Simulation summary

r2SCAN meta-GGA gives the (100) surface of Co2 Ni1 Si5 V1 (Imm2) (d$_{slab}$ = 7.5 Å) an average distance from each atom to its closest neighbor of 2.270 Å, a slab thickness d between the centres of the outermost atoms of 5.720 Å and a closest atom–atom distance of 2.198 Å.
r2SCAN meta-GGA gives the (11$\bar{2}$0) surface of Au1 P1 Sr1 (P$\bar{6}$m2) (d$_{slab}$ = 6.4 Å) an average distance from each atom to its closest neighbor of 2.645 Å, a slab thickness d between the centres of the outermost atoms of 4.590 Å and a closest atom–atom distance of 2.414 Å.
DFT (PBEsol) predicts that a film, in (110) orientation, of Fe4 Ir1 (film thickness ~9 Å, {310}-oriented with respect to the parent cubic axes) has a N(E) within ~0.2 eV of E$_{F}$ of 1.151 states/eV per atom, a near-E$_{F}$ spin polarization of -13.01 % and a max. atomic spin moment m$_{s}$ of 2.921 μB.
r²SCAN+SOC predicts that Zr3GeSi (C2/m) has a N(E) within ~0.4 eV of E$_{F}$ of 0.684 states/eV per atom.
r2SCAN meta-GGA gives Mo1 N2 Ta1 (P2) a K$_{0}$ of 359 GPa.
r2SCAN meta-GGA gives the (010) surface of F1 O7 Ta3 (Cmmm) (d$_{slab}$ = 10.7 Å) a VBM depth below vacuum of 5.81 eV.
r2SCAN meta-GGA predicts that a neutral C$_{\mathrm{i}}$ center in B2 C1 Ni1 Rh1 Y1 (I$\bar{4}$m2) (30-atom simulation cell) has a largest displacement magnitude among host-lattice atoms of 0.203 Å.
r2SCAN meta-GGA predicts that Au1 Hf2 Ni2 (P4/mbm) has a cell volume per atom of 15.7 Å3/atom.
r²SCAN+D3(BJ) gives Cs4Pd2TeSe3 (Pm) a cell volume per atom of 33.4 Å3/atom.
optB86b-vdW gives the (110) surface of Al3 Pt2 Rh1 (P4/mmm) (d$_{slab}$ = 4.1 Å) a workfunction of 5.06 eV.
r2SCAN meta-GGA predicts that the (11$\bar{2}$0) surface of Al1 W2 (P$\bar{3}$m1) (d$_{slab}$ = 8.9 Å) has a N(E) within ~0.2 eV of E$_{F}$ of 0.675 states/eV per atom.
HSE06 hybrid DFT predicts that the (11$\bar{2}$0) surface of ordered CaCuP$_{0.5}$As$_{0.5}$ (P$\bar{6}$m2) (d$_{slab}$ = 8.1 Å) (remark: doubtful: it includes the strain energy of another functional's geometry) has a surface formation energy of 1.04 J/m^2.
r2SCAN meta-GGA predicts that a Cl$_{\mathrm{S}}$ center in Cu2 S2 Si1 Te2 Zn1 (Fmm2) (1/8 substitution) has a total spin magnetic moment of the cell of 1 μB and a max. atomic spin moment m$_{s}$ of 0.215 μB.
HSE06 hybrid DFT predicts that a neutral Va$_{\mathrm{Y}}$ center (site 2 of 2) in As1 Si5 Y8 (I$\bar{4}$) (28 atoms per supercell, pure elements as reference) (remark: doubtful: it includes the strain energy of another functional's geometry) has an E$_{form}$ of 2.96 eV.
HSEsol gives the (010) surface of Cd2 I1 P3 (C2/c) (d$_{slab}$ = 4.6 Å) (remark: doubtful: it includes the strain energy of another functional's geometry) a surface formation energy of 0.74 J/m^2.
DFT (PBEsol) predicts that a neutral Va$_{\mathrm{Sb}}$ center (site 7 of 8) in ordered In$_{0.125}$Ga$_{0.75}$Al$_{0.125}$Sb (P1) (32 atoms per supercell, pure elements as reference) has an E$_{form}$ of 2.68 eV.
r2SCAN meta-GGA gives ordered LaCo$_{2}$Si$_{0.5}$Ge$_{0.5}$N (Amm2) a Poisson's ratio from the Hill-averaged bulk and shear moduli of 0.279, a polycrystalline longitudinal elastic wave velocity v$_{l}$ of 5.769 km/s, a transverse sound velocity v$_{t}$ of the polycrystalline aggregate of 3.192 km/s and a Debye temperature from elastic constants of 436.2 K.
PET-OMAD-S (machine-learned potential) predicts that Ga3 In3 La2 Y1 (Amm2) has a transverse sound velocity v$_{t}$ of the polycrystalline aggregate of 1.912 km/s and a Debye temperature from elastic constants of 221.3 K.
HLE17 predicts that the (0001) surface of As1 Te2 (P$\bar{3}$m1) (d$_{slab}$ = 10.9 Å) has a workfunction of 6.24 eV.
DFT (PBEsol) gives La5TaNbO12 (C2) a cell volume per atom of 15.2 Å3/atom.
DFT (PBEsol) gives stannite Cu2CdGeSe4 (I-42m) a cell volume per atom of 22.7 Å3/atom.
MACE-MPA-0 (machine-learned potential) predicts that the (11$\bar{2}$0) surface of Co1 Ge2 Pd1 Si2 (R3m) (d$_{slab}$ = 7.9 Å) has a surface formation energy of 1.00 J/m^2.
r²SCAN+D4+SOC gives a neutral Se vacancy in Cd5S3Se2 (Immm) (30-atom cell, from the pure elements) (remark: doubtful: it includes the strain energy of another functional's geometry) an E$_{form}$ of 2.72 eV.
HSE06 hybrid DFT gives a neutral N$_{\mathrm{i}}$ center in Cr1 Mn1 V2 (Fm$\bar{3}$m) (32 atoms per supercell, pure elements as reference) (remark: doubtful: it includes the strain energy of another functional's geometry) an E$_{form}$ of -1.29 eV.
HSE06 hybrid DFT predicts that α′-AlH$_{3}$ has a computed widest gap in the density of states around E$_{F}$ of 4.070 eV and a computed highest occupied to lowest unoccupied eigenvalue gap of 4.070 eV. Experiment gives AlH3 (R-3c) an optical gap of 3.72 eV (powder, UV-vis diffuse reflectance absorption edge).
mBEEF gives the (110) surface of Hf3 Ir2 Mn1 (P4/mmm) (d$_{slab}$ = 9.2 Å) a magnetization M of 0.28 μ_B/atom.
SCAN+rVV10 predicts that Cu1 Dy1 Si1 (P6$_{3}$/mmc) has a N(E) within ~0.2 eV of E$_{F}$ of 1.387 states/eV per atom, a near-E$_{F}$ spin polarization of -68.74 % and a max. atomic spin moment m$_{s}$ of 4.862 μB.
r2SCAN meta-GGA predicts that a neutral W$_{\mathrm{Mg}}$ center in Mg2 Rh3 W1 (P4/mmm) (24-atom simulation cell) has a N(E) within ~0.4 eV of E$_{F}$ of 0.495 states/eV per atom.
r2SCAN meta-GGA predicts that La substituting for Y in rock-salt YN (Fm-3m) (1 in 27) has a cell length a of 4.912 Å, an average of the 6 shortest interatomic distances from the doping site of 2.532 Å and a volumetric strain based on volume per atom of 1.020 %.
SevenNet-0 (machine-learned potential) predicts that Cr1 Ir1 Mn1 Si1 (F$\bar{4}$3m) (remark: without LO-TO splitting) has a highest-frequency Γ mode without LO–TO splitting of 296 cm^-1.
OFR2 gives the (101) surface of Pd1 Zn2 Zr2 (P4/mbm) (d$_{slab}$ = 10.0 Å) a workfunction of 3.59 eV.
DFT (PBEsol) gives the (100) surface of Mo3CrC4 (Imm2) (4.3 Å film) a workfunction of 4.31 eV.